DFT results

Task: estimate the r2SCAN+U result for O14SnTi3Y4 [R-3m, No. 166].
Answer: bulk modulus 198 GPa

Task: estimate the r2SCAN+rVV10 result for NbNi2ScSn2 [R3m, No. 160].
Answer: bulk modulus 133 GPa

Task: estimate the DFT (r2SCAN) result for BHf4N3 [Cmcm, No. 63].
Answer: bulk modulus 258 GPa

Q: What does r2SCAN+rVV10 give for Ho2Li2Zn15 [R-3m, No. 166]?
A: The bulk modulus is 90 GPa.

Q: What does DFT (r2SCAN) give for As32Be16Ge8NbSn7 [P-4, No. 81]?
A: The bulk modulus is 72 GPa.

Q: What does DFT (r2SCAN) give for AuNTh [P4/nmm, No. 129]?
A: The bulk modulus is 95 GPa.

Task: estimate the r2SCAN+rVV10 result for Y4Cu2AuSb8 [P-4m2].
Answer: bulk modulus 77 GPa

Q: What does DFT (PBEsol) give for YIr2Si2 [I4/mmm]?
A: The bulk modulus is 191 GPa.

Task: estimate the DFT (r2SCAN) result for Ca3MnNiO6 [R-3c, No. 167].
Answer: bulk modulus 136 GPa

Task: estimate the DFT (r2SCAN) result for Sc2PtGe [Amm2].
Answer: bulk modulus 115 GPa

Task: estimate the DFT (r2SCAN) result for Sm3Cu6Sn5 [Immm].
Answer: bulk modulus 92 GPa

Q: What does r2SCAN+rVV10 give for CuNa3Se2 [R-3c, No. 167]?
A: The bulk modulus is 28 GPa.

Q: What does DFT (r2SCAN) give for Mg8N6Zn [P-1, No. 2]?
A: The bulk modulus is 111 GPa.

Task: estimate the r2SCAN+rVV10 result for Be3Te4Zn [P-43m, No. 215].
Answer: bulk modulus 59 GPa

Q: What does r2SCAN+rVV10 give for X2-scandium oxyorthosilicate?
A: The bulk modulus is 121 GPa.

Measurements on InBO3 (R-3c) find a bulk modulus of 158 GPa (synchrotron powder XRD in a diamond anvil cell at room temperature).
Task: estimate the r2SCAN+rVV10 result for calcite-type InBO3 [R-3c].
Answer: bulk modulus 179 GPa

Experiment gives GdNbO4 (C2/c) a bulk modulus of 164 GPa (powder, high-pressure X-ray diffraction).
Task: estimate the r2SCAN+rVV10 result for gadolinium niobate (GdNbO4) [C2/c, No. 15].
Answer: bulk modulus 151 GPa

Task: estimate the r2SCAN+rVV10 result for HfI6In2 [R-3, No. 148].
Answer: bulk modulus 14 GPa

Q: What does r2SCAN+rVV10 give for SbSc2Se [Pmmn, No. 59]?
A: The bulk modulus is 78 GPa.

Task: estimate the DFT (r2SCAN) result for DySbSc [P4/nmm, No. 129].
Answer: bulk modulus 75 GPa

Q: What does DFT (r2SCAN) give for Sc4AsSe4 [I4/m]?
A: The bulk modulus is 67 GPa.

Q: What does DFT (r2SCAN) give for Sc8As4Se3 [C2/m]?
A: The bulk modulus is 82 GPa.

Q: What does r2SCAN+rVV10 give for Er3In4Li [Im-3m, No. 229]?
A: The bulk modulus is 62 GPa.

Task: estimate the DFT (r2SCAN) result for CaIn4Pd [Cmcm, No. 63].
Answer: bulk modulus 61 GPa

Q: What does r2SCAN+rVV10 give for GeLaPd2Sb [P4/nmm, No. 129]?
A: The bulk modulus is 115 GPa.

Q: What does r2SCAN+rVV10 give for Ba2Li3N4Nb [C2/c, No. 15]?
A: The bulk modulus is 65 GPa.

Task: estimate the DFT (r2SCAN) result for Er4PSe3 [Cmmm, No. 65].
Answer: bulk modulus 88 GPa

Task: estimate the DFT (r2SCAN) result for AuNi4Sc [F-43m, No. 216].
Answer: bulk modulus 167 GPa

Task: estimate the r2SCAN+rVV10 result for Cs2NiFe(CN)6 [Fm-3m].
Answer: bulk modulus 68 GPa

Task: estimate the r2SCAN+rVV10 result for Hg3STe2 [Cc, No. 9].
Answer: bulk modulus 48 GPa

Q: What does DFT (r2SCAN) give for Lu2Ir5B4 [Fmmm]?
A: The bulk modulus is 236 GPa.

Q: What does DFT (r2SCAN) give for cesium aluminate (CsAlO2) [Fd-3m, No. 227]?
A: The bulk modulus is 102 GPa.